DFT results

compound & symmetry & system & functional & remark & result & experiment \\
\hline
orthorhombic FeMn2Nb3Si3 & Amm2 & - & r²SCAN+rVV10 & - & ρ 6.91 g/cm^3; energy above the convex hull of competing phases 11 meV atom⁻¹; cohesive energy 5.78 eV per atom; DOS at EF 0.49 per eV per atom & - \\
NaPd2Pb & Fm-3m & - & r²SCAN+rVV10 & - & mean atomic volume 17.9 Å^3/atom & - \\
cubic TiH & Fm-3m & - & r2SCAN & - & magnetic moment per atom 0.00 μ_B/atom & - \\
monoclinic Sc2Mg2O5 & P2/m & - & r2SCAN & - & magnetic moment per atom 0.00 μ_B/atom & - \\
monoclinic ordered In0.5Ga0.5VO3 & C2/m & - & r²SCAN+U & - & magnetic moment per atom 0.00 μ_B/atom & - \\
rhombohedral Cu3YO3 & R-3c & - & r2SCAN & - & ρ 6.01 g/cm^3; energy above the convex hull of competing phases 112 meV atom⁻¹; cohesive energy 5.08 eV per atom & - \\
NiPd9Sn2 & P-3m1 & double counting: fixed, bands: r2scan, kelvin: 600 & r²SCAN+DMFT at 600 K with a fixed double counting & - & relative DMFT spectral weight of the magnetic ions at the poorer gap edge (taken as 0 for no gap or a gap set by a wide band) 0.00 % & - \\
Mn3In2Al4Te7Se5 & Pmm2 & - & r²SCAN+rVV10 & - & ρ 4.77 g/cm^3; cohesive energy 3.59 eV per atom & - \\
triclinic Sn3Pb5TiRb2Cs10S4 & P1 & - & r²SCAN+rVV10 & - & formation energy from the elements -0.79 eV per atom & - \\
monoclinic Bi3GdO6 & P2/c & - & r²SCAN+rVV10 & - & ρ 8.50 g/cm^3; energy above the convex hull of competing phases 35 meV atom⁻¹; cohesive energy 4.84 eV per atom & - \\
LiSi2N3 & P61 & - & HSE06 & - & calculated lowest direct bandgap 5.67 eV; ρ 3.07 g/cm^3; energy above the convex hull of competing phases 56 meV atom⁻¹ & - \\
triclinic AgIn2O6H4 & P-1 & (001) slab & r²SCAN+rVV10 & perhaps lowered by a distortion & surface energy γ 1.18 J m⁻² & - \\
hexagonal Ni5Si3 & P6_3/mcm & - & r2SCAN & - & bulk modulus K 188 GPa & - \\
tetragonal Mn2YSi2 & I4/mmm & - & r2SCAN & - & max. atomic moment 2.37 μB; spontaneous magnetization 0.00 T; modulus of the electron spin polarization P(EF) 0.00 %; energy advantage of parallel spin alignment over the best alternative arrangement -27.9 meV per magnetic atom & ordered moment 2.4 μB (for Mn, 80 K, neutron powder diffraction) \\
tetragonal Ti2RaSb2 & I4/mmm & (001) slab & r2SCAN & - & surface energy γ 0.57 J m⁻² & - \\
monoclinic V2TaC2 & C2 & - & r2SCAN & - & magnetic moment per atom 0.00 μ_B/atom & - \\
hexagonal CoFeSi & P-62m & - & r²SCAN with spin-orbit coupling in second variation & - & orbital magnetic moment of the most magnetic atom (r2SCAN) 0.053 μB & - \\
tetragonal WSi3 & I4/mmm & - & r2SCAN & - & ρ 7.62 g/cm^3; energy above the convex hull of competing phases 308 meV atom⁻¹; cohesive energy 5.42 eV per atom; DOS at EF 0.22 per eV per atom & - \\
orthorhombic Pt4Ge5 & Pnma & - & r2SCAN & - & formation energy from the elements -0.41 eV per atom & - \\
monoclinic CsSb & P2_1/c & - & r²SCAN+rVV10 & - & bulk modulus K 15 GPa & - \\
triclinic VTiLaO6 & P-1 & no spin & r2SCAN & - & formation energy from the elements -3.25 eV per atom & - \\
monoclinic Ru2SrSi & P2_1/m & - & r2SCAN & - & ρ 5.96 g/cm^3; energy above the convex hull of competing phases 66 meV atom⁻¹; cohesive energy 5.19 eV per atom; DOS at EF 0.44 per eV per atom & - \\
monoclinic CuAgSe3 & C2/c & - & PBEsol+DMFT at 600 K with a fixed double counting, paramagnetic & - & gap in the paramagnetic DMFT spectral function 0.0 eV; DMFT mass enhancement 1.00; DMFT Sommerfeld coefficient Cel/T per formula unit 4.6 mJ/(mol K²); largest single-axis instantaneous local moment from dynamical mean-field theory 0.33 μB; largest long-lived local moment of the paramagnet along a single axis from dynamical mean-field theory 0.01 μB & - \\
tetragonal TlPd6Ni & P4/mmm & - & r2SCAN & - & ρ 12.18 g/cm^3; energy above the convex hull of competing phases 56 meV atom⁻¹; cohesive energy 4.00 eV per atom; DOS at EF 0.91 per eV per atom & - \\